DFT results

Ge2SeTe (Cm), Cm order with 56% unlike pairs
functional: PET-OMat-S (machine-learned potential)
E_rel (reference: Cm ordering, 39% unlike pairs): -1.524 meV atom⁻¹

MgCdZn2S4 (P3m1)
functional: PBEsol
εs: 9

Ru₃Sr₂BaO₉ (P4/mmm)
functional: MACE-MPA-0 (machine-learned potential)
lowest Γ-point phonon frequency excluding acoustic modes (imaginary reported as negative): 63.91 cm-1

HfSn₂Mg₂O₈ (C2/m)
functional: PBE
D_calc: 5.834 g/cm^3
average distance from each atom to its closest neighbor: 2.049 Å
lattice parameter along the a axis: 11.56 Å
unit cell dimension b: 3.228 Å
cell parameter along the c axis: 10.35 Å
angle β between the conventional lattice vectors a and c: 119.1 degrees

NbTa₅N₆ (Cm), -2% uniaxial strain along [010]
functional: PET-OMat-S (machine-learned potential)
atomic volume: 11 Å³ per atom

NiFe₂ (I4/mmm)
functional: PBE
net spin moment: 1.9 μB per atom

Mo2S3Se (P3m1), +1.5% biaxial strain in the (0001) plane
functional: PBEsol
calculated band-gap energy: 0.5 eV
observed: Mo2S3Se (alloy, P63/mmc): optical gap = 1.79 eV (1 layer, photoluminescence)

Zn₄CuMgO₆ (P3m1)
functional: r²SCAN
remark: doubtful
DOS within ~0.4 eV of EF: 0.184 states/eV per atom
electron spin polarization in an energy window around EF: -80.48 %

AuCu3-type Pt₃Y
functional: PBEsol
DOS within ~0.2 eV of EF: 0.665 states/eV per atom
average vF: 4.133 10⁵ m/s
Hill-averaged shear modulus GH: 86.54 GPa
VRH Young's modulus: 226.5 GPa
C11: 281.7 GPa
C12: 155.1 GPa

AgCs₅Te₃ (P6̄2m)
functional: PET-OMat-S (machine-learned potential)
C11: 14.81 GPa
C12: 12.28 GPa
C13: -0.01 GPa
C33: 12.87 GPa
C44: -0.19 GPa

Rb2PdF6 (Fm-3m)
functional: HSE06@PBE
calculated band-gap energy: 4.5 eV

CaMgH4 (P21/m), -2.25% biaxial strain in the (010) plane, other dimensions held
functional: PBE
average distance from each atom to its closest neighbor: 1.991 Å
minimum distance from Mg to its nearest neighbors: 1.890 Å
distance from magnesium to the furthest atom in its first coordination sphere: 2.133 Å